Computed values

crystal  space group  case  functional  remark  result  lab value
MoAsBr  R3m  -  DFT-LDA  -  volume 19 Å³ per atom  -
TiBiFe2O6  R3  -  r2SCAN meta-GGA  -  density of states within about 0.2 eV of the Fermi level 0.702 states/eV per atom; largest spin moment on one atom 3.789 μB  -
IrPbAs<sub>2</sub>  R3m  at 4 gigapascals  DFT (PBEsol)  -  volume 24 Å³ per atom  -
HgSrPBr  Pmm2  +2% [010] uniaxial strain, lateral dimensions fixed  PBE+D3(BJ)  -  energy relative to the unstrained cell 1.929 meV/atom; uniaxial stress, positive in tension 1.062 GPa  -
PbSnO2  -  sheet, +0.5% uniaxial strain in its plane, at right angles to a shortest lattice vector  HSE06 hybrid DFT  -  computed smallest direct gap 3.398 eV  -
Co<sub>12</sub>NdB<sub>6</sub>  R-3m  -  DFT (PBE)  -  formation energy -0.3 eV per atom  -
InAgSeS  I2<sub>1</sub>2<sub>1</sub>2<sub>1</sub>  -  MACE-MPA-0 (machine-learned potential)  -  volume 27 Å³ per atom  -
In2PAs  P-4m2  +3% biaxial strain in the (001) plane, other dimensions held  DFT (PBE)  -  energy relative to the unstrained cell 16.46 meV/atom; mean in-plane stress, positive in tension 3.113 GPa  -
SnAl<sub>2</sub>Ga<sub>2</sub>O<sub>8</sub>  C2/m  (100) plane strained biaxially by +1%  PET-OMat-S (machine-learned potential)  -  energy relative to the unstrained cell 2.140 meV/atom; mean in-plane stress, positive in tension 3.001 GPa  -
BAl<sub>2</sub>NP<sub>2</sub>  P3m1  -  MS2  -  computed smallest direct gap 0.444 eV  -
Pb<sub>2</sub>ScKO<sub>6</sub>  Amm2  -  r2SCAN meta-GGA  -  volume 15 Å³ per atom  -
PbGeC<sub>2</sub>  P3m1  -  PET-MAD-S 1.6 (machine-learned potential)  without LO-TO splitting  highest zone-center phonon frequency 718 cm⁻¹  -
ZnSn3O4  P4mm  -  DFT (PBE)  doubtful: it includes the strain energy of another functional's geometry  formation energy -1.1 eV per atom  -
Nb4ZrN5  R-3m  -  PET-OMat-S (machine-learned potential)  -  formation energy -1.1 eV per atom  -
NiCrSe<sub>2</sub>  P-3m1  at 2.5 gigapascals  DFT (PBEsol)  -  change in volume -2.234 %  -
beta-lithium phosphate  Pmn2<sub>1</sub>  at 3 gigapascals  DFT (PBEsol)  -  lattice constant a 6.028 Å; lattice constant b 5.165 Å; lattice constant c 4.778 Å; density 2.585 g/cm³; mean distance to the nearest neighbour 1.682 Å; mean distance from the P site to its 4 nearest neighbours 1.550 Å  Li3PO4 (Pmn21): a = 6.115, b = 5.234, c = 4.845 Å (on the paper's own axes); Li3PO4 (lithiophosphate, Pmn21) at ambient pressure: density = 2.478 g/cm³
SnSi<sub>6</sub>C<sub>7</sub>  R3m  at 8 gigapascals  GFN1-xTB (tight binding)  -  hole mass (harmonic mean over directions) 1.243 m_e  -
SbNbC2  P63mc  -  PBE+D3(BJ)  -  lattice constant a 3.374 Å; lattice constant c 14.27 Å; density 5.638 g/cm³; mean distance to the nearest neighbour 2.097 Å  -
α-nickel(II) sulfide  P6<sub>3</sub>/mmc  (0001)-plane biaxial strain: +3.6%, cell clamped out of plane  DFT (PBE)  -  mean distance to the nearest neighbour 2.438 Å; shortest distance from S to its first shell of neighbours 2.438 Å; longest distance from S to its first shell of neighbours 2.438 Å  -
Pd<sub>15</sub>Cr<sub>5</sub>C  P4/mmm  -  DFT (PBE)  -  volume 15 Å³ per atom  -
ordered W<sub>0.75</sub>Mo<sub>0.25</sub>Si<sub>2</sub>  C2/m  -  DFT (PBEsol)  -  lattice constant a 12.40 Å; lattice constant b 3.203 Å; lattice constant c 8.458 Å; density 9.014 g/cm³; mean distance to the nearest neighbour 2.596 Å; β of the conventional cell 106.9 °  -
Ti2Pt2SSe7  P3m1  -  PBE+D3(BJ)  -  lattice constant a 3.620 Å; lattice constant c 21.55 Å; density 7.271 g/cm³; mean distance to the nearest neighbour 2.516 Å  -
In3P2As  P3m1  -  r²SCAN+D3(BJ)  -  formation energy -0.4 eV per atom  -
RbH<sub>8</sub>GaN<sub>4</sub>  P4/n  -  SevenNet-l3i5+D3(BJ) (machine-learned potential)  -  formation energy -0.4 eV per atom  -